Computed values

Au2 Ba1 Se4 Si1 (I222)
functional: hybrid DFT (HSE06)
calculated smallest direct gap: 1.942 eV
directional harmonic mean hole mass ⟨1/m_h*⟩⁻¹: 0.454 m_e

C2 N2 Te1 (Cmce)
functional: PBEsol0
calculated smallest direct gap: 4.972 eV
median energy of optical transitions: 9.087 eV

Ir1 K1 S2 (P3̄m1)
functional: HISS
calculated smallest direct gap: 3.199 eV
directional harmonic mean hole mass ⟨1/m_h*⟩⁻¹: 0.949 m_e
Hill shear modulus: 47.07 GPa
E_VRH: 118.8 GPa
C11: 184.8 GPa
C12: 60.55 GPa

SrScF5 (Immm)
functional: hybrid DFT (HSE06)
calculated smallest direct gap: 8.962 eV

ordered Mg₀.₅Cd₀.₅BeTe₂ (P3m1)
functional: N12
calculated smallest direct gap: 1.543 eV

ilmenite-type zinc metatitanate (R3̄), under uniaxial strain of -0.5% in the [0001] direction
functional: DD-RSH-CAM
calculated smallest direct gap: 6.017 eV
measured: unstrained ZnTiO3 (R-3): band gap = 3.06 eV

Al5 As1 Ga1 P5 (P1)
functional: RS-DDH+SOC
calculated smallest direct gap: 2.246 eV

Ag2 Cl6 In1 Li1 (R3), with the lattice vectors of LiAg₂BiCl₆
functional: DFT (r2SCAN)
calculated smallest direct gap: 2.422 eV

Pb4 S1 Se4 Sr1 (Immm), ε_biax = -3% in the (100) plane
functional: DFT-PBEsol
calculated smallest direct gap: 0.521 eV

carbon ditelluride (CTe₂) (Pa3̄)
functional: HSE06+D3
remark: doubtful: two programs disagree under rev-vdW-DF2
calculated smallest direct gap: 2.209 eV
directional harmonic mean hole mass ⟨1/m_h*⟩⁻¹: 0.864 m_e

HP1-silicon disulfide, +3.6% shear, axes [010] and [100]
functional: TASK
calculated smallest direct gap: 4.628 eV

Kr (Fm-3m), at 6 GPa
functional: HSE06+D3
calculated smallest direct gap: 9.173 eV
measured: Kr (solid, Fm-3m) at ambient pressure: band gap = 11.7 eV (20 K, optical absorption)

Li2 Mg1 Si1 (F4̄3m)
functional: DFT (LDA)
remark: doubtful: the gap is so narrow that the bands may be crossed or inverted
calculated smallest direct gap: 1.955 eV

alpha-krypton difluoride (I4/mmm), at 2 GPa
functional: DD-r²SCANH
calculated smallest direct gap: 7.959 eV

Sb1 Se2 (C2/m), ε_biax = +1% in the (001) plane
functional: HSE06+D3
calculated smallest direct gap: 1.467 eV
energy difference ΔE with respect to the unstrained lattice: 0.956 meV atom⁻¹
average in-plane stress (σ_xx + σ_yy)/2 (tensile > 0): 0.429 GPa

carbon diselenide (CSe₂) (Cmce), at 3 GPa
functional: HSE06+D3(BJ)
calculated smallest direct gap: 2.103 eV
directional harmonic mean hole mass ⟨1/m_h*⟩⁻¹: 0.446 m_e

C₇H₁₁NO₅ (P1̄), under uniaxial strain of -1% in the [010] direction
functional: DFT (LDA)
calculated smallest direct gap: 2.701 eV

trirutile lithium hexafluorotitanate, at 6 GPa
functional: evGW@r²SCAN
remark: doubtful: differences from other cells or methods may come from unequal k-meshes, smearings or other settings
calculated smallest direct gap: 11.16 eV

ordered Fr₂MgSe₁.₅S₀.₅ (Cm)
functional: hybrid DFT (HSE06)
calculated smallest direct gap: 3.087 eV

Cs2GeCl5Br (I4mm), -1.5% uniaxial strain along [001]
functional: DFT (r2SCAN)
calculated smallest direct gap: 2.175 eV

Li2SnGeSe4 (I-42m)
functional: GW (G₀W₀@HSE06)
calculated smallest direct gap: 2.265 eV

barium metaniobate (BaNb₂O₆) (Pmma), ε_biax = -1.2% in the (001) plane
functional: hybrid DFT (HSE06)
calculated smallest direct gap: 3.881 eV
measured: unstrained BaNb2O6 (C2221): band gap = 3.77 eV (powder, diffuse reflectance)

Bi2 Ca1 O6 Ti1 (P6̄m2)
functional: hybrid DFT (HSE06)
calculated smallest direct gap: 1.429 eV

InSbS2 (R3m), +1.5% biaxial strain in the (0001) plane
functional: r²SCAN50
calculated smallest direct gap: 2.154 eV